When AgAuS (Cmcm) is calculated with PBE (remark: doubtful: it relaxed to a cell whose proportions differ from the given one's by over 8%), the cell volume per atom is 23.4 Å3/atom.
When Nd2CuO4 (I4/mmm) (+3% uniaxial strain along [100]) is calculated with PET-OMat-S (machine-learned potential), the cell volume per atom is 14.0 Å3/atom. As measured, unstrained Nd2CuO4 (I4/mmm) has a volume of 13.53 Å³/atom (diffraction).
When MgScAlO4 (R3m) (+1.5% biaxial strain in the (0001) plane) is calculated with MACE-MPA-0 (machine-learned potential), the cell volume per atom is 11.3 Å3/atom.
We ran PBEsol on ordered W0.5Mo0.5O3 (P4cc) (at 2.5 GPa) and found that its cell volume per atom is 13.0 Å3/atom.
We ran PBE on AuCuSn2 (P-6m2) and found that its cell volume per atom is 21.5 Å3/atom.
We ran PET-OMAD-S (machine-learned potential) on MgZnO2 (P-4m2) and found that its cell volume per atom is 11.9 Å3/atom.
We ran PBE on CdZn4SSe4 (R3m) (+0.75% uniaxial strain along [0001]) and found that its cell volume per atom is 24.1 Å3/atom.
We ran rVV10 on alpha-SrSi2 and found that its cell volume per atom is 23.8 Å3/atom. In the lab, SrSi2 (P4332) shows a volume of 23.26 Å³/atom (diffraction).
We ran r2SCAN+D4 on ordered GaAs0.75Sb0.25 (Cm) and found that its cell volume per atom is 23.9 Å3/atom.
We ran PBE on Na2CaOF2 (P4/mmm) (+0.5% biaxial strain in the (001) plane) and found that its cell volume per atom is 17.1 Å3/atom.
We ran r2SCAN on GeSiO4 (C2) (+4.5% uniaxial strain along [001]) and found that its cell volume per atom is 16.4 Å3/atom.
When CaZn2Sb2 (P-3m1) (at 4 GPa) is calculated with PET-OMat-S (machine-learned potential), the cell volume per atom is 24.2 Å3/atom. When CaZn2Sb2 (P-3m1) at ambient pressure is measured, the volume is 25.50 Å³/atom (diffraction).
We ran PET-OMat-S (machine-learned potential) on In4C3N (Pm-3m) and found that its cell volume per atom is 13.7 Å3/atom.
When TeMoS6 (P4/mmm) (at 4 GPa) is calculated with PBEsol, the cell volume per atom is 26.8 Å3/atom.
We ran r2SCAN on Hg3P2 (Pn-3m) and found that its cell volume per atom is 25.1 Å3/atom.
When Mn (Fm-3m) (at 6 GPa) is calculated with AM05 (remark: doubtful), the cell volume per atom is 10.1 Å3/atom. When Mn (I-43m) at ambient pressure is measured, the volume is 12.20 Å³/atom (diffraction).
When W2Mo2S5Se3 (P3m1) (-3% biaxial strain in the (0001) plane) is calculated with PBE+D3(BJ), the cell volume per atom is 17.3 Å3/atom.
We ran PBE on ordered In0.25Al0.75Sb (Amm2) (+1% uniaxial strain along [001]) and found that its cell volume per atom is 31.8 Å3/atom.
When sulvanite-type Cu3TaS4 is calculated with TPSS, the cell volume per atom is 21.2 Å3/atom.
When CsGeI2Br (Pmmm) (at 0.5 GPa) is calculated with PBE, the cell volume per atom is 39.5 Å3/atom.
We ran rSCAN on WC-type MoP (-2.25% biaxial strain in the (0001) plane) and found that its cell volume per atom is 14.0 Å3/atom. In experiments on unstrained MoP (P-6m2), the volume is 14.35 Å³/atom (diffraction).
When Hf4SSe7 (P3m1) (-1% biaxial strain in the (0001) plane) is calculated with optB88-vdW, the cell volume per atom is 24.8 Å3/atom.
We ran PBEsol on K2CuNbO4 (P-6m2) and found that its cell volume per atom is 15.3 Å3/atom.
We ran PBE+D3 on CsNaH2O2 (Pm) and found that its cell volume per atom is 18.4 Å3/atom.
When In3B2N5 (R3m) is calculated with PBE, the cell volume per atom is 11.9 Å3/atom.
When InCu3O2 (Cmme) is calculated with PBEsol, the cell volume per atom is 14.7 Å3/atom.
We ran PBE on Pb2ZrSnO6 (P4mm) (P4mm order with 33% unlike pairs) and found that its cell volume per atom is 14.6 Å3/atom.
When TaNb3As2N2 (Cm) is calculated with PBE, the cell volume per atom is 14.2 Å3/atom.
We ran PBEsol on BaAl2B2O7 (R32) and found that its cell volume per atom is 14.8 Å3/atom.
When L21 MnCo2Ge is calculated with r2SCAN, the cell volume per atom is 11.5 Å3/atom.
We ran r2SCAN on InBP2 (P-4m2) and found that its cell volume per atom is 17.8 Å3/atom.
We ran PET-OMat-S+D3(BJ) (machine-learned potential) on double perovskite Ba2CaTeO6 (at 6 GPa) and found that its cell volume per atom is 14.3 Å3/atom.